{"formula": "NaBrF", "sg": "I4/mmm", "xc": "LDA", "hole mass (harmonic mean over directions) [m_e]": 1.014}
{"formula": "Co2IrTa", "sg": "P4/mmm", "xc": "PET-OMat-S (machine-learned potential)", "shear modulus (Hill average) [GPa]": 154.8, "Young's modulus (Hill average) [GPa]": 386.8, "elastic constant C11 [GPa]": 417.1, "elastic constant C12 [GPa]": 223.5, "elastic constant C13 [GPa]": 162.9, "elastic constant C33 [GPa]": 390.8}
{"formula": "B2 AuLu", "sg": "Pm-3m", "xc": "PET-MAD-S 1.6 (machine-learned potential)", "volume [Å³/atom]": 21.3, "experiment": "volume 21.35 Å³/atom (diffraction)"}
{"formula": "ordered GeSe0.75Te0.25", "sg": "Pm", "xc": "vdW-DF-cx", "hole mass (harmonic mean over directions) [m_e]": 0.356}
{"formula": "AlVScAs", "sg": "Pm", "case": "sheared by +2.25% between the [100] and [010] axes", "xc": "PBE", "density of states within about 0.2 eV of the Fermi level [states/eV per atom]": 0.481}
{"formula": "ordered ZnS0.5Se0.5", "sg": "Pmn2_1", "case": "(010) plane strained biaxially by +1.6%", "xc": "PBEsol", "remark": "without LO-TO splitting", "highest zone-center phonon [cm-1]": 309}
{"formula": "BaSrHfNbO6", "sg": "P42/mmc", "xc": "MACE-MPA-0 (machine-learned potential)", "highest zone-centre vibration of the computed cell [cm⁻¹]": 704.7, "energy relative to the F-43m order [meV/atom]": -2.516}
{"formula": "Ru2ZrN3", "sg": "I4/mmm", "xc": "PBE", "volume [Å³/atom]": 10.7}